As measured, TiO2 (P42/mnm) has a volume of 10.41 Å³/atom (diffraction). trigonal titanium(IV) oxide (TiO2) in P3_121 was studied in AM05+U, where its volume equals 20.4 Å³ per atom.
Within DFT-PBEsol, Na2ZnSiTe4 in I-4 (remark: doubtful: it relaxed to a cell whose proportions differ from the given one's by over 8%) is found to have a volume of 31.7 Å³ per atom.
orthorhombic Ba2IrCuAl4 in Amm2 ((100) plane strained biaxially by -2.4%) was studied in DFT-r2SCAN, where its volume equals 23.1 Å³ per atom.
Within DFT-PBEsol, monoclinic Cd2Al3GaSe8 in C2 is found to have a volume of 25.3 Å³ per atom.